Computed values

r2SCAN gives LiMnTe2 (space group P-3m1) a max. atomic moment of 4.15 μ_B, a net magnetization of 0.49 T, an absolute DOS spin polarization at EF of 99 % and an energy change from FM to the most stable non-FM ordering of 39 meV per magnetic atom. r2SCAN+rVV10 gives FHOZn (space group No. 62) a cell volume per atom of 9 Å3/atom. In experiments on it, the volume is 9.38 Å³/atom (diffraction). r2SCAN+rVV10 gives BeF4H8N2 (space group No. 62) a cell volume per atom of 8 Å3/atom. In the lab, it shows a volume of 7.87 Å³/atom (diffraction). r2SCAN gives RhIrO4 (space group P21/c) an energy relative to the most stable decomposition products of 6 meV/atom and a DOS(EF) of 0.53 per eV per atom. HSE06 gives SrGeOS2 (space group P212121) a calculated smallest direct band-gap energy Eg,dir of 4.20 eV. Measurements on SrGeOS2 (P212121) find a band gap of 3.9 eV (298 K, UV-vis diffuse reflectance). r2SCAN predicts that Cs2O2Pt (space group No. 71) has a net magnetic moment μ of 0.0 μ_B/atom. PBE predicts that P2SnY (space group No. 129) has a formation energy per atom of -0.8 eV atom⁻¹. r2SCAN+rVV10 gives BrCl2Fe (space group No. 58) a calculated energy gap of 1.0 eV. r2SCAN gives Hg4NiPd (space group No. 123) a rigidity modulus of 27 GPa and a modulus of elasticity in tension of 74 GPa. LDA gives Os2Sc (space group No. 227) (compare: structure) a calculated LDA band gap of 0.00 eV. Experimentally, Os2Sc (P63/mmc) has a band gap of 0 eV (a metal, no gap). r2SCAN+rVV10 gives DyScS3 (space group R32) a cell volume per atom of 23 Å3/atom. r2SCAN gives K2Mn3FeSb4 (space group Cmme) a net magnetic moment μ of 0.0 μ_B/atom. r2SCAN gives AlDyPt2 (space group No. 194) (remark: the crystal is unstable) an exothermicity of the O2 uptake reaction of 11.29 eV per molecule. r2SCAN gives BO4V (space group No. 82) a cell volume per atom of 14 Å3/atom. spin-polarised G0W0@HSE06 gives I4MnNi (space group No. 166) an onset of empty d states above EC in HSE06-based G0W0 of 0.00 eV. r2SCAN predicts that YNi3Rh2Si3 (space group Cmcm) has a formation energy per atom of -0.8 eV atom⁻¹. r2SCAN predicts that BiNaTl2 (space group No. 131) has a theoretical density of 8.87 g/cm^3, an energy relative to the most stable decomposition products of 9 meV/atom, a cohesive energy of 2.08 eV atom⁻¹ and a DOS(EF) of 0.19 per eV per atom. r2SCAN gives gamma-O7Si2Y2 a formation energy per atom of -3.5 eV atom⁻¹. r2SCAN predicts that EuMgO6SrW (space group No. 216) has a max. atomic moment of 6.76 μ_B, a net magnetization of 0.66 T and an energy change from FM to the most stable non-FM ordering of 4 meV per magnetic atom. r2SCAN+rVV10 predicts that B2FHgO3 (space group No. 148) has a bulk modulus B of 56 GPa. r2SCAN gives Eu2MoO6 (space group No. 121) (remark: the magnetic order is undecided) a max. atomic moment of 5.96 μ_B, a net magnetization of 1.04 T and an energy change from FM to the most stable non-FM ordering of 0.0 meV per magnetic atom. r2SCAN predicts that KZrS2 (space group R-3m) has a formation energy per atom of -1.8 eV atom⁻¹. r2SCAN predicts that Ni2Sc (space group No. 227) has a theoretical density of 6.71 g/cm^3, an energy relative to the most stable decomposition products of -65 meV/atom, a cohesive energy of 4.93 eV atom⁻¹ and a DOS(EF) of 0.63 per eV per atom. r2SCAN predicts that Ba2IrLuO6 (space group No. 225) has a theoretical density of 8.62 g/cm^3, a cohesive energy of 5.89 eV atom⁻¹ and a DOS(EF) of 0.30 per eV per atom. r2SCAN predicts that orthorhombic Ca2Si (space group No. 62) has a cell volume per atom of 28 Å3/atom. PBE gives BaSnSr (space group No. 62) a calculated energy gap of 0.0 eV. HSE06 gives BiF6Rb (space group No. 148) a cell volume per atom of 28 Å3/atom. PBE gives CsMnNa2S4 (space group No. 121) a max. atomic moment of 1.65 μ_B, a net magnetization of 0.00 T and an energy change from FM to the most stable non-FM ordering of -7 meV per magnetic atom. HSEsol predicts that AlCsI4 (space group No. 88) has a cell volume per atom of 48 Å3/atom. PBE gives Be2C2Ce (space group No. 70) a cell volume per atom of 10 Å3/atom. PBE gives Cl6CsLuSr (space group No. 163) a theoretical density of 2.89 g/cm^3, an energy relative to the most stable decomposition products of -4 meV/atom and a cohesive energy of 4.03 eV atom⁻¹. r2SCAN+U predicts that Ba2CeMoO6 (space group I4/m) has a formation energy per atom of -3.1 eV atom⁻¹.